Formula  Symmetry  Case  measured  Theory  Remark  Result
SnI2  C2/m  -  a = 14.17, b = 4.535 Å (X-ray diffraction, on the paper's own axes), density 5.285 g/cm³  r2SCAN+rVV10  -  unit-cell parameter a 14.23 angstrom; b lattice parameter 4.447 angstrom; cell length c 10.92 angstrom; crystal density 5.376 g cm⁻³; mean NN distance 3.095 angstrom; interaxial angle β in the conventional cell 92.15 deg
Hf3Si  I-4  (110) surface, 7.6 Å film  -  PBEsol  -  N(E) within ~0.2 eV of E_F 1.042 states/eV per atom
tetragonal CsAlTe2  I4/mcm  -  -  r2SCAN  -  orientationally averaged effective hole mass (harmonic average) 0.615 m0
tetragonal La5GaSe4 (100) surface  I4/m  4.8 Å thick layer  -  PBEsol  -  workfunction 2.77 eV
rhombohedral Zr2Ti2VN5  R-3m  Zr-site Na, 1 of 8 replaced  -  HSE06  doubtful: the cells may differ in a second way, such as a distortion that only some of them made, so their differences needn't come from the stated change  substitutional energy 1.75 eV
tetragonal Ti4AuZn (110) surface  P4/mmm  8.5 Å thick layer  -  PBEsol  -  N(E) within ~0.2 eV of E_F 1.571 states/eV per atom
orthorhombic iron disilicide  -  -  band gap 0.83 eV (β, single crystal, indirect, p-type, extrapolated to 0 K, exciton binding energy of 12.6 meV assumed, optical absorption)  r2SCAN+rVV10  -  theoretical width of the largest electronic gap close to E_F 0.930 eV; theoretical HOMO-LUMO energy gap ΔE_HL 0.930 eV
tetragonal AuInSn  P42/mmc  -  -  HSE06  -  elastic constant C33 93.38 GPa; elastic constant C44 17.07 GPa; ν_VRH 0.379
fcc nickel  -  -  -  PBEsol+DMFT  -  largest long-lived d-shell local moment in the paramagnetic state 0.317 Bohr magnetons; max. instantaneous d moment 1.039 Bohr magnetons
monoclinic CoAu5In4  Cm  -  -  PBEsol  -  N(E) within ~0.2 eV of E_F 0.456 states/eV per atom
rhombohedral BaMoF6  R-3m  -  -  PET-OMat-S (machine-learned potential)  without LO-TO splitting  ω_max(Γ) 563 cm-1
BaNi2Ge  R-3m  -  -  MACE-MPA-0 (machine-learned potential)  -  wavenumber of the lowest-lying optical phonon at the Brillouin zone centre (negative if imaginary) 32.92 cm-1
tetragonal TaNb2Mo3 (101) surface  P4/mmm  9.1 Å thick layer  -  r2SCAN+SOC  doubtful: it includes the strain energy of another functional's geometry  E_surf 3.15 J m-2
orthorhombic WMo11  Immm  neutral vacant Mo site (site 3 of 5), 24-atom supercell  -  r2SCAN  -  N(E) within ~0.4 eV of E_F 0.644 states/eV per atom
monoclinic ordered In0.5Ga1.5NAs (010) surface  Cm  7.2 Å thick layer  -  r2SCAN  -  E_surf -0.09 J m-2
rhombohedral ordered Ta0.625Nb0.375C  R-3m  Nb-site Hf (site 2 of 2), 16.7% Hf doping  -  r2SCAN  -  N(E) within ~0.4 eV of E_F 0.313 states/eV per atom
Nb5Pd4As4  -  slab cut parallel to the (110) plane, t ≈ 7 Å, outermost Pd atoms replaced with Ni  -  PBEsol  -  workfunction 4.28 eV
In3Al2As5  C2/m  -  -  PET-MAD-S 1.6 (machine-learned potential)  -  volume per atom 21.0 Å^3/atom
tetragonal Hf3Si2  P4/mbm  Hf-site Cd (4-fold site), 16.7% Cd doping  -  LDA+SOC  -  N(E) within ~0.4 eV of E_F 0.436 states/eV per atom
Nb4N5  I4/m  -  -  HSE12s  -  N(E) within ~0.4 eV of E_F 0.168 states/eV per atom
orthorhombic dicopper tin trisulfide  Cmc21  -  Cu2SnS3 (high-temperature cubic, F-43m): longitudinal speed of sound 4.95 km/s (polycrystal, ultrasonic); Cu2SnS3 (phase not stated): Debye temperature 214 K  PET-MAD-S 1.6 (machine-learned potential)  -  Hill shear modulus 27.02 GPa; Young's modulus E in the Hill approximation 72.02 GPa; ν_VRH 0.333; polycrystalline longitudinal sound velocity 4.775 km/s; transverse sound velocity v_t of the polycrystalline aggregate 2.390 km/s; θ_D^el 294.0 K
cubic Sc2RhZn (110) surface  Fm-3m  9.2 Å thick layer  -  HSE06  -  theoretical VBM–CBM gap 0.00 eV
K2ZnSi2O6  C2221  P substituting for O (site 4 of 4), 1 in 24  -  PBEsol  -  net spin magnetic moment per cell 1 Bohr magnetons; largest local magnetic moment (spin contribution) 0.390 Bohr magnetons
Fe5Co4Ni  P4/m  (110) surface, 8.8 Å film  -  HSEsol  doubtful: it includes the strain energy of another functional's geometry  E_surf 3.00 J m-2